Simulation summary

thulium manganese germanide TmMn2Ge2 [I4/mmm, no. 139] by MS-PBEl → density of states within about 0.2 eV of the Fermi level 1.071 states/eV per atom, spin polarisation near the Fermi level -72.04 %, largest spin moment on one atom 2.500 μB [observed: ordered moment = 6.63 μB (polycrystal, for Tm, 2 K, neutron powder diffraction)]
MgSc3In2 intermetallic [P4/mmm, no. 123], (110)-oriented surface, 10.0 Å thin film by r2SCAN+rVV10 → density of states within about 0.2 eV of the Fermi level 0.932 states/eV per atom
ZrTiSn intermetallic [I4/mmm, no. 139], (001)-oriented surface, 7.8 Å thin film by r²SCAN → density of states within about 0.2 eV of the Fermi level 0.764 states/eV per atom, spin polarisation near the Fermi level -18.64 %, largest spin moment on one atom 1.126 μB
TaIr intermetallic [I41/amd, no. 141] by r²SCAN → density of states within about 0.2 eV of the Fermi level 0.507 states/eV per atom, mean Fermi velocity 5.012 10⁵ m/s
WRu2Al intermetallic [P4/mmm, no. 123], (110)-oriented surface, 4.2 Å thin film by PBEsol → density of states within about 0.2 eV of the Fermi level 0.694 states/eV per atom
IrBi2 [C2/m], (001) surface, 11.7 Å film by r²SCAN → density of states within about 0.2 eV of the Fermi level 0.397 states/eV per atom
C3Si2W (100) [I-4m2, no. 119], 6.2 Å thin film by PBEsol → density of states within about 0.2 eV of the Fermi level 0.386 states/eV per atom
scandium indium gallium nitride Sc4InGaN2 [P-6m2, no. 187], (11-20)-oriented surface, 8.0 Å thin film by r²SCAN → density of states within about 0.2 eV of the Fermi level 0.592 states/eV per atom